{"formula": "Sn2Ge5Si", "sg": "I-42m, No. 121", "case": "+1% equibiaxial strain in (001)", "xc": "PET-OMAD-S (machine-learned potential)", "volume per atom [Å^3/atom]": 25.4}
{"formula": "zinc-blende CdTe", "sg": "F-43m", "case": "+1% uniaxial strain along [111]", "observed": "unstrained CdTe (F-43m): volume 34.01 Å³/atom (diffraction)", "xc": "DFT-PBE", "volume per atom [Å^3/atom]": 36.4}
{"formula": "Sr3CaV2O9", "sg": "P-62c, No. 190", "xc": "PBE+U", "volume per atom [Å^3/atom]": 14.0}
{"formula": "Pb2HfNbO6", "sg": "P4/mmm", "xc": "DFT-r2SCAN", "volume per atom [Å^3/atom]": 13.8}
{"formula": "PdNiGeSi", "sg": "P4mm", "case": "+1.6% biaxial strain in the (100) plane", "xc": "DFT-PBE", "volume per atom [Å^3/atom]": 14.1}
{"formula": "CoCu3", "sg": "I4/mmm, No. 139", "xc": "EAM (force field)", "volume per atom [Å^3/atom]": 11.6}
{"formula": "Hg6S2SeTe3", "sg": "Cm, No. 8", "case": "+2% equibiaxial strain in (001)", "xc": "Stillinger-Weber (force field)", "volume per atom [Å^3/atom]": 30.1}
{"formula": "Cu2MnSnTe4", "sg": "I-42m", "xc": "RPBE", "volume per atom [Å^3/atom]": 31.9}
{"formula": "berlinite AlPO4", "sg": "P3221", "case": "at 10 GPa", "observed": "AlPO4 (P3121) at ambient pressure: volume 12.86 Å³/atom (diffraction)", "xc": "MACE-MPA-0+D3(BJ) (machine-learned potential)", "volume per atom [Å^3/atom]": 10.7}
{"formula": "Mg3O2Te", "sg": "P-3m1, No. 164", "xc": "DFT-PBE", "volume per atom [Å^3/atom]": 14.7}
{"formula": "TaNbN", "sg": "P3m1", "case": "-0.5% uniaxial strain along [0001]", "xc": "DFT-PBEsol", "volume per atom [Å^3/atom]": 13.3}
{"formula": "WSTe", "sg": "Pm, No. 6", "case": "-3% axial strain in the [010] direction", "xc": "r2SCAN+D3(BJ)", "volume per atom [Å^3/atom]": 22.0}
{"formula": "MoCo", "sg": "P4/mmm", "xc": "DFT-PBE", "volume per atom [Å^3/atom]": 13.4}
{"formula": "MnB2", "sg": "P6/mmm, No. 191", "case": "+1.5% equibiaxial strain in (0001)", "observed": "unstrained MnB2 (P6/mmm): volume 7.93 Å³/atom (diffraction)", "xc": "PET-OMat-S (machine-learned potential)", "volume per atom [Å^3/atom]": 7.7}
{"formula": "La2IrIn8", "sg": "P4/mmm, No. 123", "observed": "volume 24.79 Å³/atom (293 K, diffraction)", "xc": "vdW-DF-cx", "volume per atom [Å^3/atom]": 24.6}
{"formula": "Sn2GeSi", "sg": "P3m1", "case": "+1.5% biaxial strain in the (0001) plane", "xc": "DFT-PBEsol", "volume per atom [Å^3/atom]": 28.3}
{"formula": "Cu2GaAlO4", "sg": "P-3m1, No. 164", "case": "-3% equibiaxial strain in (0001)", "xc": "MACE-MPA-0+D3(BJ) (machine-learned potential)", "volume per atom [Å^3/atom]": 10.1}
{"formula": "ScIn2N3", "sg": "Cmc2_1, No. 36", "case": "+0.5% axial strain in the [001] direction", "xc": "MACE-MPA-0 (machine-learned potential)", "volume per atom [Å^3/atom]": 15.7}
{"formula": "In5AlAs6", "sg": "Cm, No. 8", "xc": "BLYP", "volume per atom [Å^3/atom]": 30.5}
{"formula": "β-HgS", "sg": "F-43m, No. 216", "observed": "volume 25.05 Å³/atom (diffraction)", "xc": "PBEsol+U", "volume per atom [Å^3/atom]": 25.5}
{"formula": "AgLiCuS2", "sg": "I-4m2, No. 119", "xc": "DFT-PBEsol", "volume per atom [Å^3/atom]": 15.6}
{"formula": "In2GaAlP4", "sg": "Pmm2, No. 25", "xc": "DFT-PBE", "volume per atom [Å^3/atom]": 23.5}
{"formula": "Cu2ZnSnS4", "sg": "I-4, No. 82", "case": "+2% equibiaxial strain in (001)", "observed": "unstrained Cu2ZnSnS4 (I-4): volume 20.02 Å³/atom (293 K, diffraction)", "xc": "PET-OMat-S (machine-learned potential)", "volume per atom [Å^3/atom]": 20.6}
{"formula": "Cs2PbZnBr6", "sg": "Pmm2, No. 25", "xc": "PET-OMat-S (machine-learned potential)", "volume per atom [Å^3/atom]": 39.0}
{"formula": "Mg2TiSiO6", "sg": "R3, No. 146", "case": "at a pressure of 3 GPa", "xc": "rigid-ion Morse (force field)", "volume per atom [Å^3/atom]": 9.7}
{"formula": "CdAs2", "sg": "Pna2_1, No. 33", "xc": "PET-OMat-S (machine-learned potential)", "volume per atom [Å^3/atom]": 28.7}
{"formula": "PtTe", "sg": "R-3m, No. 166", "case": "-3.6% equibiaxial strain in (10-10)", "observed": "unstrained PtTe (R-3m): volume 22.65 Å³/atom (diffraction)", "xc": "rev-vdW-DF2", "volume per atom [Å^3/atom]": 22.3}
{"formula": "Ba2ZrHfO6", "sg": "P4/mmm, No. 123", "xc": "MACE-MPA-0+D3(BJ) (machine-learned potential)", "volume per atom [Å^3/atom]": 14.9}
{"formula": "LiF", "sg": "Fm-3m", "observed": "volume 8.17 Å³/atom (diffraction)", "xc": "PW91", "volume per atom [Å^3/atom]": 8.4}
{"formula": "Cu2InAlS4", "sg": "I-4, No. 82", "xc": "DFT-PBEsol", "volume per atom [Å^3/atom]": 19.4}
{"formula": "MgSn3Zn2O6", "sg": "P4mm, No. 99", "xc": "rev-vdW-DF2", "volume per atom [Å^3/atom]": 17.3}
{"formula": "Li3Co4O4F3", "sg": "I4/mmm, No. 139", "case": "+2% equibiaxial strain in (001)", "xc": "PET-OMat-S (machine-learned potential)", "volume per atom [Å^3/atom]": 9.6}